When tetragonal HgCs2GeSe4 [I-4, No. 82] is calculated with PET-OMAD-S (machine-learned potential), the mean atomic volume is 33.4 Å³ per atom.
When orthorhombic In3BP4 [Amm2, No. 38] is calculated with PBEsol, the mean atomic volume is 21.5 Å³ per atom.
We ran PET-MAD-S 1.6 (machine-learned potential) on triclinic GaIn5As3PSb2 [P1, No. 1] and found that its mean atomic volume is 28.9 Å³ per atom.
When hexagonal MgNaAt3 [P63/mmc, No. 194] (3 GPa) is calculated with r2SCAN, the mean atomic volume is 36.6 Å³ per atom.
Experiment gives unstrained Bi2Ti4O11 (C2/m) a volume of 12.24 Å³/atom (diffraction). We ran PET-OMAD-S (machine-learned potential) on β-bismuth tetratitanate (uniaxial strain ∥ [010]: +1%) and found that its mean atomic volume is 12.1 Å³ per atom.
When orthorhombic barium calcium oxide (BaCa2O3) [Immm, No. 71] is calculated with rigid-ion Morse (force field), the mean atomic volume is 17.0 Å³ per atom.
When tetragonal Ga2S2Te [I41md, No. 109] (biaxial ε_∥ = +0.75%, (110) plane) is calculated with MACE-MPA-0 (machine-learned potential), the mean atomic volume is 27.6 Å³ per atom.
When Ga4SnSb2Te [I-42m] (at 2 GPa) is calculated with r²SCAN+rVV10+SOC, the mean atomic volume is 27.9 Å³ per atom.
When cubic intermetallic CaTiIrIn [F-43m, No. 216] is calculated with PET-OMat-S (machine-learned potential), the mean atomic volume is 18.6 Å³ per atom.
We ran optB86b-vdW on rhombohedral barium strontium palladium silicide (BaSrPdSi) [R3m, No. 160] and found that its mean atomic volume is 34.2 Å³ per atom.
When LaCu2InO4 [P-3m1] (+1.5% biaxial strain in the (0001) plane) is calculated with HISS+SOC, the mean atomic volume is 16.1 Å³ per atom.
When Mg3Cd3Se5Te [P3m1] is calculated with HSE06, the mean atomic volume is 28.7 Å³ per atom.
When trigonal Ga3InP3Sb [P3m1, No. 156] (2 GPa) is calculated with HSE06, the mean atomic volume is 23.1 Å³ per atom.
When tetragonal intermetallic YZrCd2 [P4/mmm, No. 123] is calculated with vdW-DF, the mean atomic volume is 24.6 Å³ per atom.
When monoclinic lithium lutetium arsenide (Li3LuAs2) [C2/m, No. 12] is calculated with N12, the mean atomic volume is 16.2 Å³ per atom.
When orthorhombic gallium aluminum nitride (GaAl4N5) [Immm, No. 71] (9 GPa) is calculated with SCAN+rVV10, the mean atomic volume is 8.1 Å³ per atom.
When tetragonal intermetallic TiAuIn2 [P4/mmm, No. 123] is calculated with PBEsol, the mean atomic volume is 18.7 Å³ per atom.
We ran HSE06 on tetragonal intermetallic Mg2Hf2Pd [I4/mmm, No. 139] and found that its mean atomic volume is 20.5 Å³ per atom.
Experiment gives unstrained CdP2 (Pna21) a volume of 23.07 Å³/atom (diffraction). When orthorhombic cadmium diphosphide [Pna21, No. 33] (uniaxial strain ∥ [010]: -1.5%) is calculated with PBEsol+D3(BJ), the mean atomic volume is 22.0 Å³ per atom.
When orthorhombic cadmium tin bismuth antimonide (CdSnBiSb) [I212121, No. 24] is calculated with r2SCAN, the mean atomic volume is 36.5 Å³ per atom.
We ran r2SCAN on HfPd2P2 [P-3m1] and found that its mean atomic volume is 16.4 Å³ per atom.
Measurements on Pt3Ti (Pm-3m) find a volume of 14.80 Å³/atom (diffraction). We ran r²SCAN+rVV10 on Cu3Au-type Pt3Ti and found that its mean atomic volume is 15.0 Å³ per atom.
When HfO2 (P21/c) is measured, the volume is 11.53 Å³/atom (diffraction). We ran r2SCAN on monoclinic HfO2 [P21/c] and found that its mean atomic volume is 11.4 Å³ per atom.
When orthorhombic titanium ruthenium silicide (TiRuSi2) [Pmn21, No. 31] is calculated with PBEsol, the mean atomic volume is 13.6 Å³ per atom.